First-principles data

hcp ruthenium metal [P6_3/mmc], -3.6% (11-20) biaxial strain
functional: MACE-MPA-0 (machine-learned potential)
remark: without LO-TO splitting
ω_max(Γ): 286 1/cm

TiO2 [P3121], +1.6% uniaxial strain along [1-100]
functional: GFN1-xTB (tight binding)
remark: doubtful
E(ε) − E(0): 0.642 meV atom⁻¹
uniaxial stress (tension positive): 0.769 GPa

platinum monogermanide [F-43m]
functional: PET-OMAD-S (machine-learned potential)
remark: without LO-TO splitting
ω_max(Γ): 236 1/cm

FeIr3Sn4 [R3], +2.4% biaxial strain in the (0001) plane
functional: GGA-PBEsol
remark: not the ground state
D(E_F): 0.561 states/eV per atom
spin polarization near the Fermi level: -54.85 %
max. atomic spin moment m_s: 1.778 μB
E(ε) − E(0): 4.871 meV atom⁻¹
mean biaxial stress (tension positive): 1.960 GPa

Cd4Hg2S3Se3 [P3m1]
functional: GGA-PBEsol
cell volume per atom: 27 Å^3/atom

lead zirconate titanate 50/50 [P4mm], uniaxial strain ε = +2% along [100]
functional: GGA-PBE
calculated direct band gap: 2.209 eV

ordered Cd0.5Zn0.5S [P-4m2]
functional: GGA-PBE
remark: without LO-TO splitting
ω_max(Γ): 292 1/cm

ordered W0.5Mo0.5S2 [P-6m2], at 0.5 GPa
functional: PET-OMAD-S+D3(BJ) (machine-learned potential)
cell volume per atom: 16 Å^3/atom

N2OTi2 [Cmc2_1]
functional: MACE-MPA-0+D3(BJ) (machine-learned potential)
cell volume per atom: 16 Å^3/atom

bcc molybdenum
functional: rSCAN
DOS near E_F (about ±0.2 eV): 0.579 states/eV per atom
mean Fermi velocity ⟨v_F⟩: 8.237 10⁵ m/s
Voigt–Reuss–Hill shear modulus: 123.1 GPa
Young's modulus E in the Hill approximation: 321.1 GPa
C11: 488.9 GPa
C12: 164.9 GPa
lab value: shear modulus = 120 GPa (polycrystal, arc-cast), Young's modulus = 324 GPa (bcc, 298 K), C11 = 460 GPa (single crystal, 293 K, ultrasonic), C12 = 176 GPa (bcc, single crystal, 298 K)

Fe4HfTa [P6_3mc]
functional: PET-OMat-S (machine-learned potential)
formation energy per atom: -0.2 eV atom⁻¹

WC-type molybdenum mononitride, +2.4% (0001) biaxial strain
functional: DFT-LDA
min. optical phonon freq. at Γ (imag. as negative): 486.8 1/cm

AsClO4Y4 [C2/m]
functional: SevenNet-l3i5 (machine-learned potential)
remark: without LO-TO splitting
ω_max(Γ): 518 1/cm

GaInO6Sc2 [P-3m1]
functional: rev-vdW-DF2
remark: doubtful: it includes the strain energy of another functional's geometry
formation energy per atom: -2.7 eV atom⁻¹

Re3Mn3In2C2 [P4mm], +1% biaxial strain in the (110) plane, other dimensions held
functional: SevenNet-l3i5 (machine-learned potential)
remark: not the ground state
E(ε) − E(0): 3.868 meV atom⁻¹
mean biaxial stress (tension positive): 4.444 GPa

B2 RuSc, at 6 GPa
functional: GGA-PBE
DOS near E_F (about ±0.2 eV): 0.896 states/eV per atom
mean Fermi velocity ⟨v_F⟩: 5.254 10⁵ m/s

H2KLiS2 [P-4m2], at 16 GPa
functional: PET-OMAD-S (machine-learned potential)
remark: without LO-TO splitting
ω_max(Γ): 2360 1/cm

NiPtRu2 [P2/m], at 6 GPa
functional: GGA-PBE
cell volume per atom: 13 Å^3/atom

HfS6SnZr [P3m1]
functional: HSE06@PBE
calculated direct band gap: 2.530 eV

ordered Mg0.5Zn0.5 [P-6m2], +1.5% (0001) biaxial strain
functional: PBE+D4
cell volume per atom: 18 Å^3/atom

ordered W0.25Mo0.75S2 [Pmm2], -2% (010) biaxial strain
functional: PBE+D3(BJ)
maximum distance from Mo to its first-shell neighbors: 2.392 angstrom
relative change in the (010) interplanar spacing: 0.688 %

CoFeNiPt [P4/mmm]
functional: GGA-PBEsol
magnetic moment per atom: 1.4 μB per atom
lab value: CoFeNiPt (alloy, Fm-3m): saturation moment per atom = 1.452 μB (50 K, isothermal magnetization)

Ag2Cu7NiPt2 [Pmmm], at 16 GPa
functional: MACE-MPA-0 (machine-learned potential)
cell volume per atom: 12 Å^3/atom

InSb3Se2Te4 [Pm]
functional: PET-OMat-S+D3(BJ) (machine-learned potential)
cell volume per atom: 29 Å^3/atom